Ca₂AuSb [Fm3̄m, No. 225]
functional: r²SCAN+rVV10
magnetization M: 0.0 μB/atom

Ba₅Nb₂O₉(O₂) [C2/m, No. 12]
functional: r2SCAN
magnetization M: 0.0 μB/atom

MnPtBe [P4/nmm, No. 129]
functional: r2SCAN
magnetization M: 0.0 μB/atom

LiCrTe2 [P-3m1]
functional: r2SCAN
magnetization M: 0.0 μB/atom

(NS2F4)(BrF2) [P1]
functional: rev-vdW-DF2
magnetization M: 0.0 μB/atom

PbSiF₆ [R3̄m, No. 166]
functional: r²SCAN+rVV10
magnetization M: 0.0 μB/atom

Ba₂PbO₄ [P4₂/ncm, No. 138]
functional: r2SCAN
magnetization M: 0.0 μB/atom

La2CuSbS5 [Ima2]
functional: r²SCAN+rVV10
magnetization M: 0.0 μB/atom

KOH [Cmc2₁, No. 36]
functional: r2SCAN
magnetization M: 0.0 μB/atom

MnFe₄O₈ [C2/m, No. 12]
functional: r²SCAN+U
magnetization M: 0.2 μB/atom

Mg₃Si₂O₅(OH)₄ [P31m, No. 157]
functional: r²SCAN+rVV10
magnetization M: 0.0 μB/atom

EuRu₂As₂ [I4/mmm, No. 139]
functional: r2SCAN
magnetization M: 1.4 μB/atom
expt.: saturation moment per atom = 1.352 μB (polycrystal, 2 K, SQUID magnetometry in 10 kOe)

KCaMoF₅ [Pmmm, No. 47]
functional: r²SCAN+U
magnetization M: 0.0 μB/atom

CeRh3Ga2 [P6/mmm]
functional: PBE
magnetization M: 0.0 μB/atom

ZrNb₃ [P4/mmm, No. 123]
functional: r2SCAN
magnetization M: 0.0 μB/atom

LiCuSbO₄ [P2/c, No. 13]
functional: r²SCAN+D4
magnetization M: 0.0 μB/atom